First-principles data

With PET-MAD-S 1.6 (machine-learned potential), we obtain for hexagonal WO3 in P6/mmm, no. 191 a mean atomic volume of 15 Å³ per atom. In experiments on it, the volume is 14.99 Å³/atom (diffraction). With PET-MAD-S 1.6 (machine-learned potential), we obtain for Ru3WN4 in P-3m1, no. 164 a Voigt–Reuss–Hill shear modulus of 63.85 GPa, a Young's modulus (Voigt–Reuss–Hill average) of 173.8 GPa, a C11 of 327.9 GPa, a C12 of 233.6 GPa, a C13 of 87.16 GPa and a C33 of 409.3 GPa. With PBE, we obtain for Cu16Fe7Lu6 in Fm-3m, no. 225 an a of 12.01 Å. Calculations on TiHfBa2O6 in Fm-3m, no. 225 with LDA (remark: doubtful: the cells may differ in a second way, such as a distortion that only some of them made, so their differences needn't come from the stated change) yield an energy relative to the Pmm2 ordering of -7.836 meV per atom. Calculations on FeAgC2O6 in R-3, no. 148 (uniaxial ε_[0001] = -3%, ε_⊥ = 0) with PBE (remark: not the ground state; without LO-TO splitting) yield an ω_max(Γ) of 1334 1/cm. Calculations on VZrSiGe in Pmm2, no. 25 with PBEsol yield a N(E) within ~0.2 eV of E_F of 0.847 states/eV per atom and a mean Fermi velocity ⟨v_F⟩ of 3.081 10⁵ m/s. With HSE06, we obtain for GeTiO3 in Amm2, no. 38 a computed E_g of 3.2 eV. Calculations on Sn3S2Se in P2/m, no. 10 with PBEsol yield an average Sn-site bond length (6 nearest neighbors) of 2.903 Å.